Calculated properties

beta-indium monoselenide; r2SCANh+D4; calculated smallest direct gap 1.297 eV [expt.: band gap 1.27 eV (300 K, optical absorption)]